compound, space group, method, B0 [GPa], measured
hafnium titanium gallium antimonide (HfTiGa3Sb), Cmcm, r2SCAN, 109, -
LiSi2N3, Cmc21, r2SCAN, 169, -
hexagonal yttrium oxide, P-3m1, r2SCAN, 152, Y2O3 (Ia-3): bulk modulus = 145 GPa
Nd2O2Te, I4/mmm, r2SCAN, 78, -
zirconium aluminum silicide (ZrAlSi), I41/amd, r2SCAN, 116, -
HfNF, P21/c, r2SCAN, 156, -
SiB3CP3, P3m1, r2SCAN, 180, -
SrTaAsS, P63mc, r2SCAN, 97, -
cobalt rhodium oxide (CoRhO3), Pna21, r2SCAN, 270, -
SnSi37, R3, r2SCAN, 95, -
ScAlCO, P63mc, r2SCAN, 185, -
K7LiSc8Cl16F16, C2, r2SCAN, 23, -
TaON (tantalum oxynitride), Pnma, r2SCAN, 347, -
marcasite iron disulfide, Pnnm, r2SCAN, 155, "bulk modulus = 146.5 GPa (marcasite, 298 K, DAC XRD compression)"
cubic zirconium oxysulfide, -, r2SCAN, 143, -
C40 CrSi2, P6222, r2SCAN, 216, bulk modulus = 172 GPa (single crystal)
tantalum rhodium boride (TaRh2B), Pnma, r2SCAN, 293, -
B4AsP3, P-43m, r2SCAN, 162, -
B33 ZrAl, -, r2SCAN, 115, -
Hf2Ga3 intermetallic, Fdd2, r2SCAN, 129, -
barium lutetium nickel oxide (BaLu2NiO5), P4/mbm, r2SCAN, 164, -
magnesium hafnium zirconium nitride (MgHf2ZrN4), I4/mmm, r2SCAN, 251, -
dysprosium scandium sulfide (DyScS3), Pnma, r2SCAN, 82, -
HfGa2, I41/amd, r2SCAN, 115, -
wurtzite beryllium telluride, -, r2SCAN, 59, "BeTe (zinc blende (B3), F-43m): bulk modulus = 66.8 GPa (powder, 300 K)"
PdPtCu, P-3m1, r2SCAN, 207, -
LaSi2P2N7, Pmn21, r2SCAN, 97, -
rutile VO2, P42/mnm, r2SCAN, 242, "VO2 (monoclinic M1, P21/c): bulk modulus = 194 GPa (single crystal, 300 K, single-crystal XRD equation of state)"
CaBeGe, P4/nmm, r2SCAN, 61, -
barium platinum titanium oxide (Ba2PtTiO6), Fm-3m, r2SCAN, 180, -
Ir3In2Ga2 intermetallic, P4/mmm, r2SCAN, 172, -
hardystonite (Ca2ZnSi2O7), -, r2SCAN, 100, -